Calculated properties

WC gives Cs2Al2Br3F3 (space group R3m) a calculated band gap of 2.47 eV.

PBE predicts that Ni2Ge (space group P63/mmc) (at 6 GPa) has a density of states within about 0.2 eV of the Fermi level of 0.575 states/eV per atom.

Measurements on unstrained AlN (P63mc) find a band gap of 6.1 eV (direct). HSE06@PBE predicts that wurtzite aluminum nitride (-0.5% isotropic strain within the (0001) plane) has a calculated smallest direct gap of 5.649 eV.

PET-OMat-S (machine-learned potential) predicts that MoSnS4 (space group Cmmm) (remark: without LO-TO splitting) has a top optical phonon of 338 cm-1.

SevenNet-0 (machine-learned potential) predicts that Ni2PdPtSi4 (space group Pm) (remark: doubtful: it relaxed to a cell whose proportions differ from the given one's by over 8%) has an energy of formation of -0.54 eV/atom.

SevenNet-0 (machine-learned potential) predicts that Mg3S4Zn (space group Pm-3m) has a bulk modulus of 72 GPa.

LDA predicts that Mo4SSeTe6 (space group P3m1) (-0.8% isotropic strain within the (0001) plane) has a volume of 21.9 Å³/atom.

PBEsol gives Hf3O8W (space group Pmmm) an energy of formation of -3.06 eV/atom.

rSCAN gives CaF2-type cobalt disilicide (-1% isotropic strain within the (111) plane) a calculated band gap of 0.00 eV.

In the lab, SnS2 (P-3m1) shows a band gap of 2.1 eV (berndtite). HSE06@PBE gives 2H-tin disulfide (space group P-3m1) a calculated band gap of 2.06 eV.

PBE+D3(BJ) predicts that SSe7V2W2 (space group P3m1) (lattice parameters set to Nb2W2SSe7 values) has a density of states within about 0.4 eV of the Fermi level of 0.256 states/eV per atom, a spin polarisation near the Fermi level of -21.09 % and a largest spin moment on one atom of 0.826 μB.

PBE gives cobalt monogermanide (space group Pnma) an energy of formation of -0.12 eV/atom.

Experimentally, CdGeP2 (chalcopyrite, I-42d) at ambient pressure has a density of 4.48 g/cm³. PBE predicts that cadmium germanium phosphide (space group P-4m2) (pressure: 2 GPa) has a lattice constant a of 3.896 Å, a lattice constant c of 5.938 Å, a density of 4.551 g/cm³, a mean distance to the nearest neighbour of 2.413 Å and a mean distance from the Ge site to its 4 nearest neighbours of 2.375 Å.

SevenNet-0+D3(BJ) (machine-learned potential) gives GaN2Sc (space group R-3m) (lattice parameters set to ScInN2 values) (remark: without LO-TO splitting) a top optical phonon of 542 cm-1.

Measurements on unstrained NaPO3 (P21/c) find a volume of 13.00 Å³/atom (diffraction). SevenNet-0 (machine-learned potential) predicts that sodium metaphosphate (space group R-3c) (+3% isotropic strain within the (0001) plane) has a volume of 15.1 Å³/atom.

PBE gives HfN5Ti2V2 (space group R3m) (lattice parameters set to HfTi2Nb2N5 values) a mean distance to the nearest neighbour of 2.179 Å and a mean distance from the V site to its 6 nearest neighbours of 2.159 Å.